First-principles data

Formula, Space group, Case, experiment, Theory, Remark, Result
RuSi, P6_3/mmc, starting prototype: NiAs, -, LDA, -, volume 13.8 A^3/atom
ordered CdS0.5Se0.5, P6_3mc, -, -, B3LYP, -, calculated direct band gap 1.783 eV
Ta3W2Pt5, P4/mmm, -, -, LDA, doubtful, density of states within about 0.2 eV of the Fermi energy 0.708 states/eV per atom
InCl, Cmcm, -, "density = 4.18 g/cm³ (red, 298 K)", PBEsol, -, length of lattice vector a 4.245 angstrom; unit cell dimension b 11.89 angstrom; length of lattice vector c 4.366 angstrom; D_calc 4.529 g/cm^3; mean nearest-neighbour distance 2.828 angstrom; minimum first-shell coordination distance d_min of In 2.828 angstrom
FeCoNiAl, P4mm, -, -, PBEsol, -, volume 11.3 A^3/atom
MgCoO2, Cm, -, -, PBE, -, D_calc 3.976 g/cm^3; mean nearest-neighbour distance 1.979 angstrom; length of lattice vector a 11.82 angstrom; unit cell dimension b 3.282 angstrom; length of lattice vector c 7.659 angstrom; β (conventional cell) 103.7 degrees
CePbAl2O6, R32, -, -, SevenNet-l3i5 (machine-learned potential), -, lowest Γ-point phonon frequency excluding acoustic modes (imaginary reported as negative) -104.4 cm-1
CuAlCl4, P2/m, -, "CuAlCl4 (Pna21): volume = 25.06 Å³/atom (293 K, diffraction)", PET-OMAD-S+D3(BJ) (machine-learned potential), -, volume 19.3 A^3/atom
CdMnCl4, -, "sheet, uniaxial ΔL/L0 = +2% along the in-plane direction orthogonal to a shortest lattice vector", -, PBEsol, doubtful, hole eff. mass (directional harmonic avg.) 1.375 m0
Al3PAsSb, Cm, -, -, PBE+D3(BJ), doubtful, hole eff. mass (directional harmonic avg.) 0.412 m0
RuCr2MoN4, Pmm2, -, -, PW91, -, calculated band gap 0.00 eV
Sr2ZrRuO6, P4/mmm, -, -, LDA, doubtful, enthalpy of formation -2.87 eV/atom
fcc Cu, -, 9 GPa, Cu (Fm-3m) at ambient pressure: volume = 11.81 Å³/atom (diffraction), ADP (force field), -, volume 11.1 A^3/atom
Mg3CTe, Pm-3m, +1.6% (001) biaxial strain, -, PET-OMat-S (machine-learned potential), -, E_strain 3.707 meV per atom; mean in-plane stress σ∥ (positive = tensile) 1.957 GPa
WRuP2, Pmn2_1, "+4.5% shear, axes [100] and [001]", -, PBEsol, -, density of states within about 0.2 eV of the Fermi energy 0.612 states/eV per atom; E_strain 10.12 meV per atom; stress in shear 5.254 GPa
purple plague (AuAl2), Fm-3m, -, formation enthalpy = -30.2 kcal/mol (298 K), WC, -, enthalpy of formation -0.47 eV/atom
SiGe3, P-4m2, -, -, r2SCAN+rVV10, -, volume 21.9 A^3/atom
Zr2NTe, Pmm2, -, -, LAK, doubtful, Fermi velocity averaged over the Fermi surface 3.131 10⁵ m/s
Co5Ni2Cu, P3m1, -, -, r2SCAN, -, total magnetic moment per atom 1.26 μB/atom
MnFe2Pd4Ni5, Pmm2, -, -, SevenNet-l3i5 (machine-learned potential), -, bulk modulus B 192 GPa
PbZrTe3, P6_3/mmc, -, -, PBE, -, calculated band gap 0.00 eV
SmRuSi, P4/nmm, +0.8% (001) biaxial strain, unstrained SmRuSi (P4/nmm): volume = 19.50 Å³/atom (diffraction), MACE-MPA-0 (machine-learned potential), -, volume 20.3 A^3/atom
CuIn2, Amm2, at 1.5 GPa, -, PBEsol, -, volume 20.8 A^3/atom
SnS2, -, sheet, -, r2SCAN, -, length of lattice vector a 3.670 angstrom; mean nearest-neighbour distance 2.574 angstrom; thickness between the outermost atoms 2.925 angstrom; minimum first-shell coordination distance d_min of Sn 2.574 angstrom; longest Sn bond length in the first coordination shell 2.574 angstrom
ordered Si0.5Ge0.5, R3m, -0.5% (0001) biaxial strain, -, GFN1-xTB (tight binding), -, lowest Γ-point phonon frequency excluding acoustic modes (imaginary reported as negative) 68.43 cm-1
ordered WS1.5Se0.5, -, sheet, -, LDA, -, calculated direct band gap 1.874 eV
AgReO4 scheelite, -, -, -, HSE06@PBE, -, calculated direct band gap 4.319 eV
ordered Ge0.5Si2.5C, R3m, "+2% equibiaxial strain in (0001), other strain components zero", -, PET-OMat-S (machine-learned potential), -, E_strain 7.509 meV per atom; mean in-plane stress σ∥ (positive = tensile) 3.882 GPa
SbB2N3, Amm2, fixed AlB2N3 cell, -, rev-vdW-DF2, -, density of states within about 0.4 eV of the Fermi energy 0.404 states/eV per atom
NbMoSe2Te2, P3m1, -, -, PBE+D3(BJ), -, enthalpy of formation -0.53 eV/atom
ordered PtNiGe0.5Si1.5, Pm, -, -, PBE, -, minimum first-shell coordination distance d_min of Ni 2.312 angstrom; longest Ni bond length in the first coordination shell 2.927 angstrom
Eu12Zn6Ge, Im-3, -, -, PBE+U, -, length of lattice vector a 10.82 angstrom